Simulation summary

orthorhombic scandium copper selenide Sc<sub>2</sub>CuSe(010) slab (No. 63), 10.5 Å slab by r2SCAN => electronic DOS in a window of about ±0.2 eV centered on the Fermi energy 0.643 states/eV per atom
monoclinic Mg-In compound MgIn<sub>2</sub>(010) slab (No. 8), 6.7 Å slab by PBEsol => electronic DOS in a window of about ±0.2 eV centered on the Fermi energy 0.455 states/eV per atom
monoclinic gold tin arsenide AuSnAs (No. 5) by PBEsol => incompressibility 53 GPa
HfTi2NbN4 (P4mm), As substituting for N (next to 1 Hf, 4 Nb and 1 Ti), 1 in 16 by r2SCAN => electronic DOS in a window of about ±0.4 eV centered on the Fermi energy 0.341 states/eV per atom
rhombohedral Al<sub>2</sub>S<sub>3</sub> (aluminum sulfide) (No. 148), germanium at the aluminum position (Ge<sub>Al</sub>) (site 2 of 3), 1 of 16 replaced by HSE06 => unit-cell parameter a 6.011 Å, unit-cell parameter c 17.05 Å, ⟨d⟩ from the doped site to its 6 NNs 2.473 Å, relative change in volume per atom 1.083 %
trigonal Zr-Nb-V compound ZrNb<sub>3</sub>V<sub>8</sub> (No. 156) by PBEsol => electronic DOS in a window of about ±0.4 eV centered on the Fermi energy 1.145 states/eV per atom
tetragonal La-Pt-In-Ga compound LaPtInGa<sub>2</sub>(100) slab (No. 129), 6.6 Å slab by r2SCAN+D3(BJ) => electronic DOS in a window of about ±0.2 eV centered on the Fermi energy 0.519 states/eV per atom
RhPt2CuNi4 (I4/mmm) by HSE06 => calculated electronic band gap 0.0 eV
orthorhombic yttrium aluminum nitride YAlN<sub>2</sub> (No. 33) by HSE06 => mean atomic volume 14 Å³ per atom
wolframite-type gallium niobate by PBEsol => mean atomic volume 11 Å³ per atom [lab value: GaNbO4 (C2): volume 12.59 Å³/atom (diffraction)]
monoclinic magnesium cadmium telluride Mg<sub>2</sub>CdTe<sub>3</sub> (No. 9), bismuth at the tellurium position (Bi<sub>Te</sub>) (site 1 of 3), 1 of 18 replaced by RS-DDH => calculated widest band gap in the vicinity of the Fermi level 1.174 eV, calculated highest occupied to lowest unoccupied eigenvalue gap 0.993 eV, total spin moment per cell 1 Bohr magnetons, largest single-site spin moment (m<sub>max</sub>) 0.322 Bohr magnetons
orthorhombic Zr-Nb-Mo compound ZrNb<sub>2</sub>Mo<sub>2</sub>(001) slab (No. 63), 7.0 Å slab by HSE03 (remark: doubtful: it includes the strain energy of another functional's geometry) => γ<sub>surf</sub> 2.4 J/m^2